DFT results

- SmPd2Ga2 (I4/mmm), -2% biaxial strain in the (110) plane: DFT (LDA) lattice constant a 4.087 Å, lattice constant c 10.60 Å, density 9.440 g/cm³, mean distance to the nearest neighbour 2.593 Å, shortest distance from Pd to its first shell of neighbours 2.470 Å, longest distance from Pd to its first shell of neighbours 2.470 Å; vs measured: unstrained SmPd2Ga2 (I4/mmm): a = 4.217, c = 10.414 Å (298 K, diffraction)
- Au$_{4}$InSb (F$\bar{4}$3m): DFT (PBEsol) lattice constant a 7.851 Å, density 14.06 g/cm³, mean distance to the nearest neighbour 2.935 Å, shortest distance from Sb to its first shell of neighbours 3.255 Å, longest distance from Sb to its first shell of neighbours 3.400 Å